r2SCAN meta-GGA gives TaNb2P3 in Immm, orthorhombic (at 3 GPa) a lattice constant a of 3.562 Å, a lattice constant b of 5.019 Å, a lattice constant c of 10.72 Å, a density of 7.963 g/cm³ and a mean distance to the nearest neighbour of 2.480 Å. r2SCAN meta-GGA predicts that Al7P6Sb in Cm, monoclinic (under uniaxial strain of -0.75% in the [010] direction) has a lattice constant a of 13.06 Å, a lattice constant b of 3.909 Å, a lattice constant c of 11.85 Å, a density of 2.740 g/cm³, a mean distance to the nearest neighbour of 2.385 Å and a shortest distance from P to its first shell of neighbours of 2.354 Å. r2SCAN+rVV10 predicts that Ti2ZrSe2Te4 in P3m1, trigonal (under biaxial strain of -0.8% in the (0001) plane) has a lattice constant a of 3.694 Å, a lattice constant c of 20.92 Å, a density of 5.745 g/cm³, a mean distance to the nearest neighbour of 2.759 Å, a shortest distance from Ti to its first shell of neighbours of 2.630 Å and a longest distance from Ti to its first shell of neighbours of 2.778 Å. DFT (PBEsol) gives In2AlPSb2 in F222, orthorhombic a lattice constant a of 3.111 Å, a lattice constant b of 7.680 Å, a lattice constant c of 23.37 Å, a density of 6.317 g/cm³ and a mean distance to the nearest neighbour of 2.741 Å. r2SCAN meta-GGA gives Ag2CoSnS4 in I-4, tetragonal (under biaxial strain of +1% in the (001) plane) a lattice constant a of 5.824 Å, a lattice constant c of 10.68 Å, a density of 4.783 g/cm³, a mean distance to the nearest neighbour of 2.370 Å, a shortest distance from Co to its first shell of neighbours of 2.281 Å and a longest distance from Co to its first shell of neighbours of 2.281 Å. r2SCAN meta-GGA predicts that CrB-type niobium monoboride (under biaxial strain of +0.75% in the (001) plane) has a lattice constant a of 3.321 Å, a lattice constant b of 8.808 Å, a lattice constant c of 3.154 Å, a density of 7.467 g/cm³, a mean distance to the nearest neighbour of 2.146 Å and a shortest distance from B to its first shell of neighbours of 1.876 Å. As measured, NbB (Cmcm) has a = 3.297, b = 8.722, c = 3.165 Å (on the paper's own axes). As measured, unstrained NbB (Cmcm) has a density of 7.5 g/cm³ (theoretical (X-ray) density). r2SCAN meta-GGA predicts that Pb5SnZnSe7 in R3m, rhombohedral has a lattice constant a of 4.253 Å, a lattice constant c of 74.59 Å, a density of 7.558 g/cm³, a mean distance to the nearest neighbour of 2.916 Å, a shortest distance from Se to its first shell of neighbours of 2.665 Å and a longest distance from Se to its first shell of neighbours of 3.247 Å. rev-vdW-DF2 gives MnGeTe3 in R-3 (spins ferromagnetic) a lattice constant a of 6.887 Å, a lattice constant c of 19.75 Å, a density of 6.270 g/cm³ and a mean distance to the nearest neighbour of 2.630 Å. r2SCAN meta-GGA gives Sr2CrTaO6 in I4/m, tetragonal (remark: not the ground state) a lattice constant a of 5.572 Å, a lattice constant c of 7.933 Å, a density of 6.799 g/cm³ and a mean distance to the nearest neighbour of 2.115 Å. Experiment gives it a = 5.575, c = 7.881 Å (295 K, neutron powder diffraction). r2SCAN meta-GGA gives In3GaS4Te2 in Cm, monoclinic (at 4.5 GPa) a lattice constant a of 12.95 Å, a lattice constant b of 3.896 Å, a lattice constant c of 11.20 Å, a density of 5.134 g/cm³, a mean distance to the nearest neighbour of 2.436 Å and a shortest distance from Te to its first shell of neighbours of 2.581 Å. r2SCAN+D3(BJ) gives VWS3Se in P3m1, trigonal (at 4 GPa) a lattice constant a of 3.168 Å, a lattice constant c of 23.57 Å, a density of 6.645 g/cm³, a mean distance to the nearest neighbour of 2.384 Å, a shortest distance from S to its first shell of neighbours of 2.338 Å and a longest distance from S to its first shell of neighbours of 2.390 Å. DFT (PBEsol) predicts that FeRuPt4Ni4 in P4mm, tetragonal (under biaxial strain of +0.75% in the (110) plane) has a lattice constant a of 2.676 Å, a lattice constant c of 17.94 Å, a density of 15.15 g/cm³, a mean distance to the nearest neighbour of 2.571 Å, a shortest distance from Ru to its first shell of neighbours of 2.676 Å and a longest distance from Ru to its first shell of neighbours of 2.705 Å. HSE06+D3 gives C7H5P in Pc (at 1.5 GPa) a lattice constant a of 3.752 Å, a lattice constant b of 5.578 Å, a lattice constant c of 13.49 Å, a density of 1.414 g/cm³, a mean distance to the nearest neighbour of 1.162 Å and a shortest distance from C to its first shell of neighbours of 1.066 Å. r2SCAN meta-GGA predicts that NiFe2Se4 in C2/m, monoclinic (under biaxial strain of -2.25% in the (001) plane) has a lattice constant a of 12.66 Å, a lattice constant b of 3.426 Å and a strain normal to the (001) plane of 1.016 %. In the lab, NiFe2Se4 (C2/m) shows b = 3.54 Å (X-ray diffraction, on the paper's own axes). r2SCAN meta-GGA predicts that AuCu3Sn4 in P-3m1, trigonal (under uniaxial strain of -0.5% in the [11-20] direction) has a lattice constant a of 4.203 Å, a lattice constant c of 10.31 Å, a density of 9.120 g/cm³, a mean distance to the nearest neighbour of 2.620 Å, a shortest distance from Sn to its first shell of neighbours of 2.700 Å and a longest distance from Sn to its first shell of neighbours of 2.835 Å. r2SCAN meta-GGA predicts that Nb5Mo4 in P-3m1, trigonal has a lattice constant a of 4.556 Å, a lattice constant c of 8.414 Å, a density of 9.314 g/cm³ and a mean distance to the nearest neighbour of 2.748 Å. r2SCAN meta-GGA predicts that Sc4PtNi2Al in R-3m (-1% biaxial strain in the (0001) plane) has a lattice constant a of 4.526 Å, a lattice constant c of 23.03 Å, a density of 6.330 g/cm³, a mean distance to the nearest neighbour of 2.731 Å, a shortest distance from Sc to its first shell of neighbours of 2.676 Å and a longest distance from Sc to its first shell of neighbours of 3.211 Å. r2SCAN meta-GGA gives chalcopyrite cadmium germanium diarsenide a lattice constant a of 5.981 Å, a lattice constant c of 11.30 Å, a density of 5.504 g/cm³ and a mean distance to the nearest neighbour of 2.496 Å. In the lab, it shows a = 5.943 Å and a density of 5.6 g/cm³ (chalcopyrite, 298 K, crystalline). DFT (PBEsol) predicts that MgFe2B2 in I4/mmm, tetragonal has a lattice constant a of 3.365 Å, a lattice constant c of 8.629 Å, a density of 5.358 g/cm³ and a mean distance to the nearest neighbour of 2.075 Å. HSE06 hybrid DFT gives Al3BAs3Sb in Amm2 (-2% uniaxial strain along [001]) a lattice constant a of 3.950 Å, a lattice constant b of 7.930 Å, a lattice constant c of 11.03 Å, a density of 4.213 g/cm³, a mean distance to the nearest neighbour of 2.294 Å and a shortest distance from Sb to its first shell of neighbours of 2.357 Å. r2SCAN meta-GGA gives Cu2SnTe3 in Cmc21, orthorhombic a lattice constant a of 12.94 Å, a lattice constant b of 7.456 Å, a lattice constant c of 7.146 Å, a density of 6.055 g/cm³, a mean distance to the nearest neighbour of 2.608 Å and a shortest distance from Te to its first shell of neighbours of 2.573 Å. In the lab, Cu2SnTe3 (tetragonal) shows a density of 6.21 g/cm³. r2SCAN meta-GGA predicts that Y5PAs4 in Immm (+2.4% biaxial strain in the (001) plane) has a lattice constant a of 4.196 Å, a lattice constant b of 5.936 Å, a lattice constant c of 20.22 Å, a density of 5.112 g/cm³, a mean distance to the nearest neighbour of 2.905 Å and a shortest distance from P to its first shell of neighbours of 2.878 Å. DFT (PBEsol) gives Rh4NiCu in P3m1 (-2.4% uniaxial strain along [0001]) a lattice constant a of 2.670 Å, a lattice constant c of 12.37 Å, a density of 11.60 g/cm³, a mean distance to the nearest neighbour of 2.555 Å, a shortest distance from Ni to its first shell of neighbours of 2.509 Å and a longest distance from Ni to its first shell of neighbours of 2.670 Å. r2SCAN+D3(BJ) predicts that ZrSe3 in P21/m has a lattice constant a of 5.426 Å, a lattice constant b of 3.759 Å, a lattice constant c of 9.476 Å, a density of 5.686 g/cm³, a mean distance to the nearest neighbour of 2.540 Å and a β of the conventional cell of 97.46 °. Measurements on ZrSe3 (P21/m) find a = 5.415, b = 3.753, c = 9.473 Å (295 K, powder X-ray diffraction, on the paper's own axes). HSE06 hybrid DFT predicts that Cu2In2S3Te in C2, monoclinic has a lattice constant a of 12.88 Å, a lattice constant b of 5.739 Å, a lattice constant c of 5.725 Å, a density of 5.095 g/cm³, a mean distance to the nearest neighbour of 2.419 Å and a β of the conventional cell of 116.6 °. HSE06 hybrid DFT gives YScO4 in Cm, monoclinic a lattice constant a of 6.692 Å, a lattice constant b of 3.543 Å, a lattice constant c of 5.949 Å, a density of 4.684 g/cm³, a mean distance to the nearest neighbour of 1.915 Å and a β of the conventional cell of 95.89 °. r2SCAN meta-GGA gives PdIn5 in P4/mmm, tetragonal (under uniaxial strain of -1.5% in the [110] direction) a lattice constant a of 4.592 Å, a lattice constant c of 7.122 Å, a density of 7.525 g/cm³, a mean distance to the nearest neighbour of 2.825 Å, a shortest distance from In to its first shell of neighbours of 2.782 Å and a longest distance from In to its first shell of neighbours of 3.279 Å. r2SCAN meta-GGA predicts that Sc3InAlN5 in R3m, rhombohedral (at 2 GPa) has a lattice constant a of 3.153 Å, a lattice constant c of 38.25 Å, a density of 5.246 g/cm³, a mean distance to the nearest neighbour of 2.204 Å, a shortest distance from Sc to its first shell of neighbours of 2.217 Å and a longest distance from Sc to its first shell of neighbours of 2.241 Å. r2SCAN meta-GGA gives CdHg4Se3STe in C2221, orthorhombic (under biaxial strain of +2% in the (010) plane) a lattice constant a of 6.346 Å, a lattice constant b of 29.81 Å, a lattice constant c of 6.346 Å, a density of 7.255 g/cm³, a mean distance to the nearest neighbour of 2.646 Å and a shortest distance from Te to its first shell of neighbours of 2.817 Å. HSE06+D3 predicts that AsOF in Cc (at 4 GPa) has a lattice constant a of 4.354 Å, a lattice constant b of 8.848 Å, a lattice constant c of 4.428 Å, a density of 4.289 g/cm³, a mean distance to the nearest neighbour of 1.775 Å and a shortest distance from F to its first shell of neighbours of 1.791 Å. DFT (PBEsol) predicts that LaYAl2O6 in R32, rhombohedral has a lattice constant a of 5.309 Å, a lattice constant c of 12.85 Å, a density of 5.998 g/cm³ and a mean distance to the nearest neighbour of 1.983 Å. r2SCAN meta-GGA gives Sc3IrZn2 in I4/mmm, tetragonal a lattice constant a of 4.648 Å, a lattice constant c of 19.71 Å, a density of 7.140 g/cm³, a mean distance to the nearest neighbour of 2.820 Å, a shortest distance from Ir to its first shell of neighbours of 2.799 Å and a longest distance from Ir to its first shell of neighbours of 2.853 Å.